First-principles data

Formula & Symmetry & Functional & Volume [Å³/atom] & measured \\
\hline
orthorhombic Sr2PtAs3 (strontium platinum arsenide) & Fmmm & r2SCAN+rVV10 & 24.5 & - \\
monoclinic MgPuO4 (magnesium plutonium oxide) & P2_1/c & r2SCAN+U & 12.9 & - \\
tetragonal intermetallic ScVPd14 & P4/mmm & r2SCAN meta-GGA & 15.0 & - \\
rhombohedral Na4PmTm3Te8 (sodium promethium thulium telluride) & R-3m & r2SCAN+rVV10 & 30.8 & - \\
orthorhombic lead monoselenide (PbSe) & Cmcm & r2SCAN+rVV10 & 28.4 & PbSe (Fm-3m): volume 28.71 Å³/atom (diffraction) \\
skutterudite YOs4P12 & - & r2SCAN meta-GGA & 15.5 & - \\
triclinic Cu9O2(PO4)4(OH)2 & P-1 & r2SCAN meta-GGA & 10.7 & volume 10.77 Å³/atom (297 K, diffraction) \\
MnPtGe & P-6m2 & r2SCAN meta-GGA & 15.5 & - \\